First-principles data

We ran rVV10 on Bi<sub>2</sub>SSb<sub>2</sub>Te<sub>5</sub> in C2/m (remark: doubtful: it includes the strain energy of another functional's geometry) and found that its enthalpy of formation is -0.17 eV per atom.
When an aluminum-for-hafnium substitution (Al<sub>Hf</sub>) in HfMgN<sub>2</sub> in I-42d (1 in every 8 substituted) is calculated with PBE, the total magnetization of the cell is 0.998 μB and the largest atomic spin magnetic moment is 0.118 μB.
When a two-dimensional (2D) nanosheet of Bi<sub>2</sub>S<sub>3</sub>Sb<sub>2</sub>SeTe<sub>2</sub> is calculated with LDA, the IP is 5.63 eV.
When GeO<sub>6</sub>Si<sub>2</sub> in C2 is calculated with PBEsol, the cell parameter a is 8.662 Å, the unit-cell parameter b is 4.928 Å and the c-axis length is 5.510 Å.
When Au<sub>2</sub>Mn(110) in I4/mmm (9.4 Å thick) is calculated with PBEsol, the magnetic moment is 1.38 μB/atom.
When ordered Hf<sub>0.5</sub>Ti<sub>0.5</sub>O<sub>2</sub> in C2/m is calculated with MACE-MPA-0+D3(BJ) (machine-learned potential), the enthalpy of formation is -3.48 eV per atom. When Hf0.5Ti0.5O2 (orthorhombic alpha-PbO2 type, disordered, Pbcn) is measured, the formation enthalpy is -3.513 eV/atom (powder, 298 K, oxide-melt solution calorimetry with tabulated oxide enthalpies).
When a zirconium-for-indium substitution (Zr<sub>In</sub>) in indium mononitride (1 in every 18 substituted) is calculated with SevenNet-0 (machine-learned potential), the substitution energy is -3.14 eV.
When wurtzite Si<sub>0.5</sub>Ge<sub>0.5</sub>(11-20) (3.9 Å slab, dangling bonds saturated with H) is calculated with r2SCAN (remark: doubtful: it includes the strain energy of another functional's geometry), the surface energy referenced to the bulk and molecular H<sub>2</sub> is 0.230 J/m².